First-principles data

intermetallic MoZn [I4/mmm, #139] (biaxially strained by -2% in the (100) plane) was studied in hybrid DFT (HSE06), where its computed bandgap equals 0.00 eV.
niobium palladium silicide (NbPdSi) [Pnma, #62] (+2% equibiaxial strain in (001), other strain components zero) was studied in DFT (r2SCAN), where its mean nearest-neighbour distance equals 2.526 Å, its shortest Pd–neighbor distance in the first coordination shell equals 2.436 Å and its maximum first-shell bond length around palladium equals 2.549 Å.
Within hybrid DFT (HSE06), intermetallic BaCaMg4Bi4 [Cmme, #67] (in the unit cell of BaCaMg4Sb4) is found to have a computed bandgap of 0.26 eV.
intermetallic Y2Ag4In3 [P-3m1, #164] was studied in DFT (PBEsol), where its V/N equals 20.8 Å^3/atom.
Within DFT (r2SCAN), titanium lead antimonide (Ti4PbSb) [P-6m2, #187] is found to have a ΔE_f of -0.26 eV/atom.
fluorite-type In2Au (uniaxial [111] strain of +0.75%) was studied in SCAN+rVV10, where its V/N equals 22.5 Å^3/atom. As measured, unstrained In2Au (Fm-3m) has a volume of 22.91 Å³/atom (diffraction).
Within TASK, magnesium zinc selenide (MgZnSe2) [P3m1, #156] is found to have a computed bandgap of 3.30 eV.
Within rev-vdW-DF2, ruthenium selenide (RuSe4) [C2/m, #12] is found to have a V/N of 21.2 Å^3/atom.